A substitutional sulfur impurity at the oxygen site (S_O) in orthorhombic Fe₃AuO [Cmcm] (1 in every 6 substituted) was studied in r2SCAN, where its cell length a equals 2.816 Å, its unit cell dimension b equals 10.35 Å, its cell parameter along the c axis equals 8.791 Å, its average nearest-neighbor distance at the 6-coordinate dopant site equals 2.251 Å and its lattice volume change on a per-atom basis equals 2.806 %.

The (001) surface of CrB-type YSi [Cmcm] (22.8 Å film) was studied in r2SCAN+D3(BJ)-ATM, where its work function Φ equals 3.1 eV.

The (110) surface of Ra2CaWO6 [Fm-3m] (12.0 Å film) was studied in MS0 (remark: doubtful: it includes the strain energy of another functional's geometry), where its surface formation energy equals 1.0 J m⁻².

Within HSE06, Se substituting for S in HgIn4P4S [R3m] (1 in 4) is found to have a calculated maximum gap around the Fermi energy of 1.130 eV and a calculated energy of the lowest unoccupied state relative to the highest occupied state of 1.130 eV.

the orthorhombic RuB₂ (110) surface (film thickness 4.9 Å) was studied in PBEsol+DMFT, where its calculated Eg equals 0.0 eV. Experimentally, bulk RuB2 (orthorhombic layered, puckered boron honeycomb, Pmmn) has a band gap of 0 eV (metallic, no gap).

Within r2SCAN+SOC, the (311) surface of purple plague (AuAl2) [Fm-3m] (5.4 Å film) is found to have a calculated Eg of 0.0 eV. When bulk AuAl2 (Fm-3m) is measured, the band gap is 0 eV (a metal, no gap).

Within HSE06, a (001) film of LiYbO2 (about 7 Å thick, with Fe for the outermost Yb) (remark: doubtful) is found to have a calculated Eg of 2.1 eV.

the monoclinic Mg₂AgInSe₄ (010) surface [Cm] (film thickness 4.3 Å) was studied in PBEsol, where its IP equals 5.8 eV.

Within PBEsol, the monoclinic La₂Co₂Ge₂N (010) surface [C2/m] (film thickness 3.9 Å) is found to have a density of electronic states g(E) within roughly 0.2 eV on either side of the Fermi level of 0.736 states/eV per atom.

Ru3CoAgAl5 [Cm] was studied in HISS, where its density of electronic states g(E) within roughly 0.4 eV on either side of the Fermi level equals 0.206 states/eV per atom, its spin polarisation near the Fermi level equals -3.33 % and its largest on-site spin moment equals 2.548 μ_B.

monoclinic CoSi [P2₁/c] was studied in MACE-MPA-0 (machine-learned potential), where its V/N equals 11 Å³ per atom.

A two-dimensional (2D) nanosheet of rhombohedral Sn₂O₃ [R3̄] (number of layers: 1) was studied in rVV10, where its CBM depth below vacuum equals 2.9 eV.

A neutral C vacancy in Hf4ZrCN4 [I4mm] (50-atom cell, from the pure elements) was studied in r2SCAN+SOC (remark: doubtful: it includes the strain energy of another functional's geometry), where its formation energy E_f equals 2.2 eV.

orthorhombic BaLaAuTe₃ [Cmcm] was studied in PBEsol+D3, where its calculated maximum gap around the Fermi energy equals 0.845 eV and its calculated energy of the lowest unoccupied state relative to the highest occupied state equals 0.845 eV.

A substitutional silicon impurity at the antimony site (Si_Sb) (3-fold site) in kagome KV₃Sb₅ (1 in every 15 substituted) was studied in PBEsol, where its density of electronic states g(E) within roughly 0.4 eV on either side of the Fermi level equals 0.573 states/eV per atom.

Neutral antisite titanium on the lithium sublattice (Ti_Li) in rhombohedral LiTi₃O₆ [R3] (40-atom supercell) was studied in PBEsol, where its density of electronic states g(E) within roughly 0.4 eV on either side of the Fermi level equals 0.457 states/eV per atom, its total spin moment ms of the cell equals 0.000 μ_B and its largest on-site spin moment equals 0.000 μ_B.

Within PBEsol, monoclinic Ca₃EuP₂Br₂ [Pm] is found to have a magnetization M of 0.9 Bohr magnetons per atom.

Within PET-OMat-S (machine-learned potential), a substitutional manganese impurity at the iridium site (Mn_Ir) (4-fold site) in orthorhombic La₂Ir₃CuP₄ [C222] (1 in every 9 substituted) is found to have a substitutional energy of 0.3 eV.

A substitutional carbon impurity at the nitrogen site (C_N) (next to 1 Al) in trigonal Ga₂AlNAs₂ [P3m1] (C doping level: 25%) was studied in r2SCAN-L, where its density of electronic states g(E) within roughly 0.4 eV on either side of the Fermi level equals 0.173 states/eV per atom.

A neutral Ga vacancy in Ba2RhPdGa [P4/nmm] (30-atom cell) was studied in r2SCAN+SOC, where its density of electronic states g(E) within roughly 0.4 eV on either side of the Fermi level equals 0.458 states/eV per atom.

Within MACE-MPA-0 (machine-learned potential), neutral antisite strontium on the niobium sublattice (Sr_Nb) in cubic Sr₃Nb₄O₁₂ [Im3̄] (38-atom supercell, elemental reference states) is found to have a formation energy E_f of 0.3 eV.

the hexagonal La₂Cu₃Si (101̄0) surface [P6₃/mmc] (film thickness 9.5 Å) was studied in r2SCAN+rVV10, where its surface formation energy equals 1.2 J m⁻².

cubic V₃Ru [Fm3̄m] was studied in PBEsol, where its V/N equals 13 Å³ per atom.

Within HLE17, Te substituting for Se in TiSnS3Se [Imm2] (1 in 6) is found to have a density of electronic states g(E) within roughly 0.4 eV on either side of the Fermi level of 0.187 states/eV per atom.

Within r2SCAN, hexagonal Y₈CoIn₃ [P6₃mc] is found to have a cell length a of 10.35 Å and a cell parameter along the c axis of 7.091 Å. Experimentally, it has a = 10.368, c = 7.007 Å (X-ray powder diffraction).

Within PBEsol, the orthorhombic ordered In₀.₆Ga₀.₄P₀.₂Sb₀.₈ (100) surface [Imm2] (film thickness 8.8 Å) is found to have a calculated Eg of 0.5 eV.

Within r2SCAN, the tetragonal BaHAt (100) surface [P4/nmm] (film thickness 7.1 Å) is found to have a calculated Eg of 3.4 eV.

monoclinic SrP₃ [C2/m] was studied in DD-RSH-CAM, where its calculated maximum gap around the Fermi energy equals 0.977 eV and its calculated energy of the lowest unoccupied state relative to the highest occupied state equals 0.977 eV.

Within vdW-DF-C09, cubic Hf₂CuGa [Fm3̄m] (remark: doubtful: it includes the strain energy of another functional's geometry) is found to have a ΔHf of -0.3 eV atom⁻¹.

Within r2SCAN, the tetragonal Co₄CuGa₅ (110) surface [P4/mmm] (film thickness 6.0 Å) (remark: doubtful) is found to have a work function Φ of 4.8 eV.

Within HSE06, a neutral vacancy on the arsenic sublattice (V_As) (site 2 of 2) in monoclinic In₃PAsSb [Pm] (24-atom supercell) is found to have a calculated energy of the lowest unoccupied state relative to the highest occupied state of 0.000 eV.

Within r2SCAN, tetragonal CoNi₅In₂ [I4/mmm] (remark: doubtful: it includes the strain energy of another functional's geometry) is found to have a ΔHf of 0.0 eV atom⁻¹.